Simulation summary

Compound; Space group; System; Theory; Volume [Å³/atom]; experiment
W3O8; No. 65; -; AM05; 11.4; -
Al2B3N3P2; No. 8; -; DFT-PBE; 10.2; -
D023 ZrAl3; -; -2% biaxial strain in the (001) plane; DFT-r2SCAN; 16.7; unstrained ZrAl3 (I4/mmm): volume 17.34 Å³/atom (diffraction)
β-Zn2P2O7; No. 12; -; vdW-DF2; 11.5; Zn2P2O7 (C2/c): volume 11.02 Å³/atom (350 K, diffraction)
Ti2Co2NiSi4; No. 156; +0.75% biaxial strain in the (11-20) plane; MACE-MPA-0 (machine-learned potential); 14.0; -
Si3GeO8; No. 148; -; DFT-PBEsol; 7.7; -
SrCaAsI; No. 25; +1% biaxial strain in the (001) plane; PET-OMat-S+D3(BJ) (machine-learned potential); 43.6; -
LiMg2Co3O8; R3m; -; SevenNet-0 (machine-learned potential); 10.0; -